First-principles data

LDA predicts that Zr₃Se₂Te₄ (P3̄m1) has a volume per atom of 26.2 Å³ per atom.
rev-vdW-DF2 gives Ge₂Ga₂Te₅ (P3̄m1) (-0.5% isotropic strain within the (0001) plane) a volume per atom of 27.0 Å³ per atom.
GGA-PBEsol predicts that Co₂AgAl₃ (P3m1) has a volume per atom of 14.1 Å³ per atom.
r2SCAN+rVV10 predicts that MnOs6Ga (P-6m2) has a volume per atom of 13.5 Å³ per atom.
GFN1-xTB (tight binding) gives Pt₇Cu (Fm3̄m) (ε_[111] = +1%, uniaxial) a volume per atom of 16.8 Å³ per atom. Experimentally, unstrained Pt7Cu (Fm-3m) has a volume of 14.77 Å³/atom (diffraction).
HSE gives Ir₂Sn₂SeS (Pc) a volume per atom of 19.3 Å³ per atom.
MACE-MPA-0 (machine-learned potential) gives CaMnWO6 (P312) a volume per atom of 13.0 Å³ per atom.
r2SCAN+rVV10 predicts that CBr₂S₄ (Pna2₁) has a volume per atom of 23.5 Å³ per atom.
HSE gives Pb₇SnTe₈ (Fm3̄m) a volume per atom of 34.2 Å³ per atom.
GGA-PBEsol gives Hf₁₁Ru (Immm) (-3.6% isotropic strain within the (010) plane) a volume per atom of 20.3 Å³ per atom.
GGA-PBEsol predicts that LaYAl2O6 (P4/mmm) has a volume per atom of 10.3 Å³ per atom.
HSE gives 27H-carborundum a volume per atom of 10.3 Å³ per atom. Experiment gives SiC (24-layer polytype, R3m) a volume of 10.37 Å³/atom (diffraction).